AuCuO2 [R-3m] by MACE-MPA-0 (machine-learned potential) => cell volume per atom 14.6 Å3/atom
tetragonal barium titanate [P4mm], +2.4% [110] uniaxial strain by CHGNet 0.3.0 (machine-learned potential) => cell volume per atom 13.5 Å3/atom [experiment: unstrained BaTiO3 (P4mm): volume 12.86 Å³/atom (diffraction)]
MnFe2Si [Fm-3m], (001)-plane biaxial strain: -1% by GGA-PBEsol => cell volume per atom 10.5 Å3/atom [experiment: unstrained MnFe2Si (Fm-3m): volume 10.92 Å³/atom (diffraction)]
PdPtNi2Ge2 [P4mm] by r²SCAN => cell volume per atom 13.5 Å3/atom
Fe3CoPtNi [P4mm] by SevenNet-l3i5 (machine-learned potential) => cell volume per atom 11.9 Å3/atom
C10H2CuF12O4 [P-1], at 2 GPa by r2SCAN+D3(BJ) => cell volume per atom 10.2 Å3/atom [experiment: C10H2CuF12O4 (P-1) at ambient pressure: volume 12.02 Å³/atom (100 K, diffraction)]
Sr2ScRuO6 [Fm-3m] by SevenNet-0 (machine-learned potential) (remark: not the ground state) => cell volume per atom 13.1 Å3/atom
MgCdCu3Ga [P6_3mc] by WC => cell volume per atom 14.4 Å3/atom
AuCu5 [P-62m] by HSE => cell volume per atom 13.0 Å3/atom
NaRhF6 [R-3], (0001)-plane biaxial strain: +1% by r²SCAN (remark: doubtful: the cell may not be fully relaxed) => cell volume per atom 13.9 Å3/atom
AgCd2AlSe4 [Amm2] by GGA-PBEsol (remark: doubtful: it relaxed to a cell whose proportions differ from the given one's by over 8%) => cell volume per atom 26.5 Å3/atom
ordered Zr3Al0.5Ga0.5N [Amm2] by GGA-PBEsol => cell volume per atom 16.9 Å3/atom